Computed values

crystal; symmetry; case; experiment; method; remark; longitudinal speed of sound in a polycrystal [km/s]; transverse speed of sound in a polycrystal [km/s]; elastic Debye temperature [K]
NbRhCu4; F-43m; -; -; MACE-MPA-0 (machine-learned potential); -; 5.525; 2.841; 402.6
Si-III; -; under 6 GPa; "Si (Fd-3m) at ambient pressure: longitudinal speed of sound = 9050 m/s, or 9.05 km/s (average value), transverse speed of sound = 5.35 km/s (298 K, isotropic average from elastic moduli); Si (Ia-3) at ambient pressure: Debye temperature = 517 K (polycrystal, calorimetric, low-temperature heat capacity)"; DFT-PBEsol; -; 8.521; 4.776; 616.3
Ba2RhTaO6; Fm-3m; -; -; PET-OMAD-S (machine-learned potential); -; 6.065; 3.424; 481.7
VRbN₂; Fd-3m; -; -; PBEsol+SOC; -; 6.391; 3.072; 396.8
CuPt₆Mg; Fm-3m; -; -; PET-OMAD-S (machine-learned potential); -; 4.176; 2.095; 286.6
W2IrCu; Cmmm; -; -; DFT-PBEsol; -; 5.142; 2.695; 370.4
In3Ga3Sb2P4; Cm; -; -; DFT-PBEsol; -; 4.565; 2.543; 287.6
ZnCs₄AsP; R3m; -; -; DFT (LDA); -; 2.510; 1.270; 123.7
SnMnNa₂Te₄; P-4; -; -; DFT-r2SCAN; doubtful: it relaxed to a cell whose proportions differ from the given one's by over 8%; 2.524; 1.113; 112.3
Zr2Hf3TiO2; Imm2; -; -; DFT-PBEsol; -; 5.052; 2.860; 373.4
Mg₆TeS₅; Pm; -; -; DFT-PBEsol; -; 5.446; 2.546; 295.4
Ti₈TaZrHf₂; C2/m; -; -; DFT-PBEsol; -; 4.897; 2.480; 315.6
Zn₂HgCdTe₄; Cm; -; -; DFT-PBEsol; -; 3.308; 1.692; 179.8
Al₇InN₅As₂P; Pm; -; -; DFT-PBEsol; -; 6.907; 3.682; 500.1
La₃Sr₃P₃Te₂Se; Cm; -; -; DFT-PBEsol; -; 4.369; 2.529; 268.4
PdFe₄Zr; F-43m; -; -; MACE-MPA-0 (machine-learned potential); -; 6.031; 3.173; 438.5